DFT results

[r2SCAN+rVV10] monoclinic Ba₆TeSe₂S₃ (C2/m, no. 12), (712̄) slab, top layer Ba₄TeSeS₂ (out of Ba₆TeSe₂S₃), then Ba₆TeSe₂S₃, from the bulk band edges: ionization potential = 4.4 eV
[HSE06] monoclinic GaAl₂As₃ (Cc, no. 9), (010) slab, top layer GaAlAs₂, then Al₂As₂, from the bulk band edges: ionization potential = 5.7 eV
[r2SCAN] La3Bi5O12 (I-43m), (211) surface, ending in 2 La over Bi2O4, from the bulk band edges: ionization potential = 5.4 eV
[HSE06] monoclinic anhydrous magnesium perchlorate (P2₁/c, no. 14), (001) slab, top layer half a plane of O, then half a plane of O, half a plane of Cl, half a plane of O, half a plane of O and Mg, from the bulk band edges: ionization potential = 10.2 eV
[HSE06] monoclinic diantimony trisulfide (C2/m, no. 12), (201̄) slab, top layer Sb, then Sb and S, from the bulk band edges: ionization potential = 5.4 eV
[r2SCAN] monoclinic ZnBeSe₂ (Cm, no. 8), (010) slab, top layer ZnBeSe₂, then ZnBeSe₂, from the bulk band edges: ionization potential = 5.9 eV
[r2SCAN+rVV10] tetragonal Cu₂MgSnTe₄ (I4̄2m, no. 121), (110) slab, top layer MgSnTe₂, then Cu₂Te₂, from the bulk band edges: ionization potential = 5.1 eV
[HSE06] orthorhombic Ba₃Cu₂O₅ (Immm, no. 71), (112) slab, top layer Cu, then O, from the bulk band edges: ionization potential = 5.2 eV
[HSE06] monoclinic barium selenite (P2₁/m, no. 11), (001) slab, top layer O, then Se, from the bulk band edges: ionization potential = 6.2 eV
[HSE06] monoclinic gallium orthoniobate (C2/m, no. 12), (010) slab, top layer GaNbO₄, then GaNbO₄, from the bulk band edges: ionization potential = 8.2 eV
[r2SCAN] tetragonal BiAl₂S₄ (P4/nnc, no. 126), (110) slab, top layer half a plane of Bi, then S, from the bulk band edges: ionization potential = 5.7 eV
[HSE06] orthorhombic barium metaniobate (Pmma, no. 51), (001) slab, top layer half a plane of O, then O, from the bulk band edges: ionization potential = 7.7 eV
[r2SCAN+rVV10] hexagonal actinium(III) chloride (P6₃/m, no. 176), (123̄0) slab, top layer Cl, then Cl, Ac and 2 Cl, from the bulk band edges: ionization potential = 8.2 eV
[r2SCAN] orthorhombic RbLaF₄ (Pnma, no. 62), (100) slab, top layer half a plane of F, then F, from the bulk band edges: ionization potential = 8.4 eV
[r2SCAN] hexagonal Sr₅(AsO₄)₃F (P6₃/m, no. 176), (101̄1) slab, top layer half a plane of O, then Sr, O, half a plane of O and SrAsO, from the bulk band edges: ionization potential = 6.3 eV
[r2SCAN+rVV10] monoclinic diantimony triselenide (C2/m, no. 12), (201̄) slab, top layer Se, then Sb, from the bulk band edges: ionization potential = 4.8 eV [expt.: Sb2Se3 (orthorhombic, Pbnm setting, Pnma): ionisation energy 5.13 eV ((100) face, XPS valence band edge and secondary electron cut-off)]